rhombohedral TaLaP₂I₂ (R3̄m)
functional: RPBE
mean atomic volume: 27.1 Å3/atom

hexagonal WTaC₂ (P6̄m2)
functional: PBE
heat of formation: -0.17 eV atom⁻¹

tetragonal Hf₂MgCaP₄ (P4/mmm), [110]–[001] shear strain: +2.25%
functional: LDA
strain energy E_s: 1.287 meV per atom
σ_shear: 1.023 GPa

hexagonal CoTiSi (P6̄2m), biaxially strained by -3.6% in the (112̄0) plane
functional: PBEsol
density of states within about 0.2 eV of the Fermi energy: 0.845 states/eV per atom

rhombohedral NbVSiN (R3m), under 6 GPa pressure
functional: r²SCAN
theoretical band gap E_g: 0.00 eV

monoclinic Sn₂Hf₂S₇Se (Cm)
functional: SevenNet-0 (machine-learned potential)
bulk elastic modulus: 35 GPa

BiSbSe₂Te, sheet, isotropic in-plane strain of +2%
functional: r²SCAN
conduction band minimum below the vacuum level: 4.99 eV

trigonal In₈Se₇S (P3m1)
functional: PBE+D3(BJ)
heat of formation: -0.49 eV atom⁻¹

h-BN
functional: HSE06@PBE
theoretical minimum direct band gap: 4.810 eV
experiment: BN (hexagonal (layered), P63/mmc): smallest direct gap = 6.42 eV (film, 300 K, photocurrent excitation spectroscopy)

cubic InCo₆La₁₂ (Im3̄)
functional: PBE
heat of formation: -0.17 eV atom⁻¹

Sc2Sn2S5, sheet
functional: LDA
remark: doubtful
WF: 5.76 eV

orthorhombic In₄N₃As (Pmm2), under 10 GPa pressure
functional: PBEsol
d_max from In to its first coordination shell: 2.151 Å
relative volume change: -7.657 %

monoclinic GeSi₅N₈ (Pm), [001] axis strained uniaxially by -1.5%
functional: GFN1-xTB (tight binding)
theoretical band gap E_g: 4.06 eV

orthorhombic ZrTiPb₂O₆ (Amm2)
functional: PBEsol
calculated density: 8.015 g/cc
average nearest-neighbor distance: 2.039 Å
a-axis length: 4.019 Å
unit cell dimension b: 8.005 Å
c lattice constant: 8.365 Å
mean Zr-site bond distance (CN = 6): 2.093 Å

CoCu (P3m1), +1.5% biaxial strain in the (0001) plane, other dimensions held
functional: optB88-vdW
magnetic moment per atom: 0.78 Bohr magnetons per atom

tetragonal CdRbSb (P4/nmm), biaxially strained by -1.2% in the (001) plane
functional: r²SCAN
strain perpendicular to the (001) plane: 1.019 %

hcp Ge (P63/mmc)
functional: PET-OMat-S (machine-learned potential)
mean atomic volume: 19.4 Å3/atom
experiment: Ge (Fd-3m): volume = 22.64 Å³/atom (298 K, diffraction)

Pd4GeSi (P-6m2)
functional: PET-OMat-S (machine-learned potential)
remark: without LO-TO splitting
top zone-centre optical mode: 288 cm^-1

trigonal SnSi₃ (P3m1), biaxially strained by +1.6% in the (0001) plane
functional: PET-OMAD-S (machine-learned potential)
mean atomic volume: 23.8 Å3/atom

monoclinic NiPd₃ (C2/c)
functional: PET-OMat-S (machine-learned potential)
heat of formation: 0.02 eV atom⁻¹

orthorhombic Ti₃TaSi₂Ge₂ (Pmmm), [010] axis strained uniaxially by +3%
functional: r²SCAN
a-axis length: 3.637 Å
unit cell dimension b: 4.703 Å
c lattice constant: 7.406 Å
calculated density: 6.894 g/cc
average nearest-neighbor distance: 2.588 Å
d_min(Ta–first shell): 2.624 Å

monoclinic Ir₃WO₈ (C2/m), biaxially strained by +0.75% in the (100) plane
functional: PET-MAD-S 1.6 (machine-learned potential)
mean atomic volume: 11.0 Å3/atom

Zn4SnGeSi2N8 (P1)
functional: PBE
harmonic average of the effective mass of holes over crystal directions: 0.635 m₀

tetragonal K₂Ge₂Cl₃Br₃ (P4̄m2)
functional: HSE06@PBE
theoretical minimum direct band gap: 0.793 eV

orthorhombic Zr₂SrBaO₆ (Amm2)
functional: rigid-ion Morse (force field)
remark: doubtful
bulk elastic modulus: 181 GPa

rhombohedral GaAlO₃ (R3c), biaxially strained by +3.6% in the (0001) plane
functional: WC
theoretical minimum direct band gap: 3.417 eV
experiment: GaAlO3 (alloy, R-3c): band gap = 6.45 eV (film, XPS energy-loss onset)

tetragonal FeNiCo₂ (I4/mmm)
functional: EAM (force field)
mean atomic volume: 11.2 Å3/atom

orthorhombic VMoW₂S₈ (Pmm2), [001] axis strained uniaxially by -2%
functional: GFN1-xTB (tight binding)
mean atomic volume: 16.3 Å3/atom

hexagonal VW₃S₈ (P6̄m2), biaxially strained by -1.5% in the (0001) plane
functional: LDA
remark: doubtful: the run may have ended in a false, metastable or unconverged electronic or spin state
magnetic moment per atom: 0.01 Bohr magnetons per atom

In2GaPAs2 (Cm)
functional: PBEsol
lowest zone-center optical phonon frequency (negative if imaginary): 56.17 cm^-1

trigonal Bi₂Te₂ClI (P3m1)
functional: PBE+D3(BJ)
theoretical minimum direct band gap: 1.041 eV

tetragonal TiSrO₃ (P4mm)
functional: HSE06
theoretical band gap E_g: 3.28 eV
experiment: TiSrO3 (cubic perovskite, Pm-3m): band gap = 3.3 eV (indirect, approximate)